Computed values

Crystal  Space group  System  experimental value  Method  Cell volume per atom [Å^3/atom]
Mo3S7  C2, no. 5  -  -  r2SCAN+rVV10  19
Co2Sc2Se5  I4/mmm, no. 139  -  -  r2SCAN+rVV10  20
CrLaMoN4  Imm2, no. 44  -  -  r2SCAN meta-GGA  12
Ba2OTe  Cmcm, no. 63  -  Ba2OTe (P4/nmm): volume 31.49 Å³/atom (200 K, diffraction)  r2SCAN meta-GGA  34
Ba3Cu2Se4Sr  P-1, no. 2  -  -  r2SCAN meta-GGA  30
AsC3Sc5  C2/m, no. 12  -  -  r2SCAN meta-GGA  15
Mn2O5W  P-1, no. 2  -  -  r2SCAN+U  12
PbMoO4  P-1  -  PbMoO4 (I41/a): volume 14.90 Å³/atom (diffraction)  r2SCAN meta-GGA  15
GaSbSn2  Pmm2, no. 25  -  -  r2SCAN+rVV10  32
Cu2NaO2  Pnma, no. 62  -  -  r2SCAN+U  12
NiVF4  P-421m  -  -  r2SCAN+U  12
Co3LiMgSn3  P-3m1, no. 164  -  -  r2SCAN meta-GGA  18
ZrNiCu2  Cmcm  -  -  r2SCAN meta-GGA  14
MoSe  Pmm2, no. 25  -  -  r2SCAN+rVV10  20
Fe5Si2S  R-3m  -  -  r2SCAN meta-GGA  12
Ba2Se5V2  Pnma, no. 62  -  -  r2SCAN meta-GGA  29
BiNi2O6Ti  P212121, no. 19  -  -  r2SCAN+U+rVV10  11
Br6Cs2ErIn  I4/m, no. 87  -  -  r2SCAN+rVV10  37
Mg4ScPS4  Cm  -  -  r2SCAN meta-GGA  18
CaS  P4/nmm  no spin  CaS (Fm-3m): volume 23.03 Å³/atom (diffraction)  r2SCAN meta-GGA  103
Cu2HfO3  P-62m, no. 189  -  -  r2SCAN meta-GGA  13
O7RuY2  Cmcm, no. 63  -  -  r2SCAN+rVV10  14
B19N19S7Sb14Te14  P3, no. 143  -  -  r2SCAN+rVV10  20
CuScCr4S8  F-43m  -  -  r2SCAN meta-GGA  18
Co3Hf  Cmcm, no. 63  -  -  r2SCAN meta-GGA  13
Au2SbSe3  P-3m1, no. 164  -  -  r2SCAN+rVV10  22
Ni3PtSi4  P21/m, no. 11  -  -  r2SCAN meta-GGA  13
BiFe2O6Sb  R3, no. 146  -  -  r2SCAN+U  13
Cu4SiTe4  P2221, no. 17  -  -  HSEsol  22
Hf3P2S3  Cmcm, no. 63  -  -  r2SCAN+rVV10  23
S6Sc2SrTi  Cm, no. 8  spin-restricted  -  r2SCAN meta-GGA  21
FeO4Ta  I41/a, no. 88  -  -  r2SCAN meta-GGA  10